Calculated properties

Pd3FeAg2 (P4/mmm) / r²SCAN / ρ 10.63 g/cm^3 / mean nearest-neighbor separation 2.697 Å / lattice parameter a 2.901 Å / lattice parameter c 10.97 Å / avg. NN distance at the Ag site (14 neighbors) 2.976 Å
Cu2InAlTeSe3 (P1) / MACE-MPA-0+D3(BJ) (machine-learned potential) / average volume per atom 24.2 A^3/atom
Pb3HgSTe3 (Pm) / HSE / ΔEf -0.33 eV per atom
GeSiS4 (I-4) / GGA-PBEsol / low-frequency dielectric constant 8.6
Mg2HfO4 (C2/m) / DFT-LDA / average volume per atom 12.5 A^3/atom
Eu2NiPdZn2Al4 (Amm2) / SevenNet-l3i5 (machine-learned potential) / polycrystalline shear wave velocity 2.040 km/s / ΘD (elastic) 253.5 K
Ga3AlBP5 (Imm2) / GGA-PBEsol / vL (polycrystal) 6.904 km/s / polycrystalline shear wave velocity 4.004 km/s / ΘD (elastic) 502.0 K
NiPt3 (Pm-3m), on the lattice of TaPt3 / r²SCAN / mean nearest-neighbor separation 2.808 Å / avg. NN distance at the Ni site (12 neighbors) 2.808 Å
CaIrO3-type MgGeO3, +1% biaxial strain in (100), no Poisson relaxation / TPSS / strain energy 2.257 meV per atom / half-trace of the in-plane stress tensor (compression negative) 4.285 GPa
Cu2SiSe3 (Imm2), under an applied pressure of 0.5 GPa / r²SCAN / calculated bandgap 0.00 eV
Ca3SeSi3 (Cmmm) / GGA-PBEsol / ΔEf -0.43 eV per atom
BeZn3S2Se2 (Amm2) / GGA-PBEsol / average volume per atom 19.4 A^3/atom
zinc-blende GaN / r²SCAN / average volume per atom 11.4 A^3/atom; vs measured: GaN (P63mc): volume = 11.52 Å³/atom (diffraction)
CaYIr2 (P4/mmm) / HSE / ΔEf -0.51 eV per atom
GaAl3P2As2 (Amm2), at 4 GPa / r²SCAN / average volume per atom 20.7 A^3/atom
Mg2HgZn3S6 (P3m1) / HSE / ΔEf -1.03 eV per atom